With HSE06, we obtain for HfZnO3 (R32) a calculated smallest direct gap of 5.400 eV. Calculations on famatinite Cu3SbS4 (#121) (-3% isotropic strain within the (100) plane) with r²SCAN yield a density of states within about 0.2 eV of the Fermi energy of 0.135 states/eV per atom, a strain energy Es of 9.905 meV/atom and an average in-plane stress (tensile positive) of -2.688 GPa. Calculations on GeSi2N4 (#6) (-3% axial strain in the [010] direction) with GGA-PBEsol (remark: doubtful) yield a strain energy Es of 14.97 meV/atom. With CHGNet 0.3.0 (machine-learned potential), we obtain for Ti (Im-3m) a volume of 17.5 Å3/atom. In experiments on it, the volume is 17.68 Å³/atom (298 K, diffraction). With PET-OMat-S (machine-learned potential), we obtain for Mg4As2Te (#187) a Voigt–Reuss–Hill shear modulus of 9.47 GPa, a modulus of elasticity (Hill average) of 26.13 GPa, an elastic stiffness c11 of 65.11 GPa, an elastic stiffness c12 of 39.12 GPa, an elastic stiffness c13 of 15.37 GPa and an elastic stiffness c33 of 60.07 GPa. Calculations on ZnHgSb (#129) with r²SCAN yield a density of 8.274 g/cm³, a mean nearest-neighbour distance of 2.900 angstrom, a lattice constant a of 3.868 angstrom and an average distance from the Hg site to its 9 nearest neighbors of 3.487 angstrom. Calculations on PtHfSe4 (#12) (+2.4% isotropic strain within the (100) plane) with LDA (remark: doubtful) yield a density of states within about 0.2 eV of the Fermi energy of 0.166 states/eV per atom. With LDA, we obtain for TiCrLiO4 (#74) (+1.6% isotropic strain within the (010) plane) a calculated smallest direct gap of 0.921 eV. With GGA-PBE, we obtain for NiCo3Fe2 (#156) (+3% isotropic strain within the (11-20) plane) a lattice constant a of 2.555 angstrom, a c of 12.77 angstrom, a density of 8.203 g/cm³, a mean nearest-neighbour distance of 2.457 angstrom, a minimum first-shell coordination distance d_min of Ni of 2.457 angstrom and a d_max from Ni to its first coordination shell of 2.587 angstrom. Calculations on zinc-blende GeC (#216) (-2% isotropic strain within the (001) plane) with GGA-PBE yield a calculated smallest direct gap of 3.358 eV. Calculations on NbSiO4 (#65) with LDA (remark: doubtful: it includes the strain energy of another functional's geometry) yield a formation energy per atom of -2.99 eV atom⁻¹. With GGA-PBE, we obtain for Zn3CdO4 (#6) (+1.5% isotropic strain within the (001) plane) a d_max from Cd to its first coordination shell of 2.241 angstrom and a relative change in the (001) interplanar spacing of -1.637 %. With PBE+D3(BJ), we obtain for 2H-SnS2 (at 4.5 GPa) a static dielectric constant ε0 of 17.3. When SnS2 (P-3m1) at ambient pressure is measured, the static permittivity is 17.8 (in the basal plane, infrared reflectivity). With PET-MAD-S 1.6 (machine-learned potential), we obtain for GeSb2S4 (#166) (remark: doubtful: it includes the strain energy of another functional's geometry) a formation energy per atom of -0.05 eV atom⁻¹. Calculations on Mo6IrAu (Pm-3) (+3% biaxial strain in the (110) plane) with rev-vdW-DF2 yield a density of states within about 0.2 eV of the Fermi energy of 1.032 states/eV per atom. With PW91, we obtain for TiFe2BaO6 (#123) (lattice fixed to that of BaFe2ZrO6) a density of states within about 0.2 eV of the Fermi energy of 0.682 states/eV per atom, a spin polarization ratio near the Fermi energy of -16.66 % and a largest single-site spin moment (m_max) of 2.569 μ_B. With GGA-PBE, we obtain for AlBiO3 (#194) (lattice fixed to that of LuAlO3) an electron effective mass of 0.27 m_e. Calculations on Al3As2Sb (#156) (-0.75% axial strain in the [1-100] direction) with r²SCAN yield a calculated smallest direct gap of 0.778 eV. Calculations on NbLaBa2O6 (#12) (-2.4% isotropic strain within the (001) plane) with GGA-PBEsol yield a lowest optical-branch frequency at the BZ center (negative for an imaginary mode) of 88.47 cm-1. Calculations on GaAl3Sb4 (#215) (at 6 GPa) with PET-OMat-S (machine-learned potential) yield a volume of 27.3 Å3/atom. Calculations on VCu2Sr2O5 (#71) with PBE+U yield a largest single-site spin moment (m_max) of 1.640 μ_B. With GGA-PBE, we obtain for a 2D form of WSSe (in-plane εxx = εyy = -1%) a strain energy Es of 3.353 meV/atom and an average in-plane stress σ2D (+ tensile, − compressive) of -1.658 N/m. With rev-vdW-DF2, we obtain for MoSeTe (#160) a formation energy per atom of -0.44 eV atom⁻¹. Calculations on SnHg4SeTe4 (#160) (lattice fixed to that of Pb4SnSeTe4) with GGA-PBEsol (remark: doubtful) yield a density of states within about 0.2 eV of the Fermi energy of 0.424 states/eV per atom. Calculations on NbTaLi2O6 (#146) ((0001) plane strained biaxially by +4.5%, remaining dimensions unchanged) with PET-OMAD-S (machine-learned potential) yield a strain energy Es of 42.03 meV/atom and an average in-plane stress (tensile positive) of 12.34 GPa. With GGA-PBE, we obtain for In4P2AsSb (#8) a formation energy per atom of -0.18 eV atom⁻¹. With GGA-PBEsol, we obtain for Mn3RuTe8 (#148) a magnetic moment per atom of 0.28 μB per atom. Calculations on a 2D form of BiAgPCl (in-plane εxx = εyy = +2%) with LDA (remark: doubtful: the gap is so narrow that the bands may be crossed or inverted) yield a calculated smallest direct gap of 0.798 eV. With SevenNet-0 (machine-learned potential), we obtain for Ni6FeCo (#65) a formation energy per atom of 0.00 eV atom⁻¹. Calculations on InAlO3 (R-3) with HSEsol yield a calculated smallest direct gap of 4.420 eV. Calculations on GeSb2Te4 (#166) (+1.2% isotropic strain within the (0001) plane) with GGA-PBEsol yield a lattice constant a of 4.296 angstrom, a c of 38.26 angstrom, a density of 6.734 g/cm³, a mean nearest-neighbour distance of 2.991 angstrom, a minimum first-shell coordination distance d_min of Sb of 3.027 angstrom and a d_max from Sb to its first coordination shell of 3.134 angstrom. As measured, unstrained GeSb2Te4 (stable, layered, R-3m) has a density of 6.467 g/cm³ (calculated from lattice parameters). As measured, unstrained GeSb2Te4 (trigonal, R-3m) has a = 4.25, c = 41 Å. With GGA-PBE, we obtain for Sn2Ge5Si (P3m1) (+2.25% shear strain between [11-20] and [1-100]) a strain energy Es of 1.413 meV/atom and a τ_shear of 0.816 GPa.